SnGeSi2O8 (Immm, orthorhombic) by rigid-ion Morse (force field) -> V/N 9 Å³ per atom
Th2In (I4/mcm) by optB88-vdW -> V/N 31 Å³ per atom
Si3CGe2 (P3m1, trigonal) by PET-OMat-S (machine-learned potential) -> V/N 18 Å³ per atom
LuScSi2O7 (C2, monoclinic), (001) in-plane biaxial strain of +1.5% by GGA-PBEsol -> V/N 12 Å³ per atom
WMoS4 (C2/m) by GFN1-xTB (tight binding) -> V/N 17 Å³ per atom
In3Cu5O4 (Cm, monoclinic), at 1.5 GPa by r²SCAN -> V/N 16 Å³ per atom
PtPd2Ni3Si3 (Pm, monoclinic) by GGA-PBE -> V/N 13 Å³ per atom
BiSb3Te6 (R3m, rhombohedral) by DFT-LDA -> V/N 32 Å³ per atom
In2CO (P4/mmm), +1% biaxial strain in the (001) plane by MACE-MPA-0 (machine-learned potential) -> V/N 14 Å³ per atom
ideal β-cristobalite GeO2 by GGA-PBEsol -> V/N 21 Å³ per atom; vs experimental value: GeO2 (P42/mnm): volume = 9.26 Å³/atom (diffraction)
NbCu (P-6m2) by BLYP -> V/N 16 Å³ per atom
HfZrO4 (P2_1/m, monoclinic), under uniaxial strain of -1% in the [100] direction by GGA-PBEsol -> V/N 11 Å³ per atom
W3SnS8 (Imm2, orthorhombic) by PBE+D3(BJ) -> V/N 19 Å³ per atom
Ba2SrPbHf4O12 (I4/mmm, tetragonal), under uniaxial strain of -2.4% in the [100] direction by PET-OMat-S (machine-learned potential) -> V/N 14 Å³ per atom
Co4GeSi3 (R3, rhombohedral) by PET-OMat-S+D3(BJ) (machine-learned potential) -> V/N 11 Å³ per atom
NbVC2 (R-3m) by GGA-PBE -> V/N 10 Å³ per atom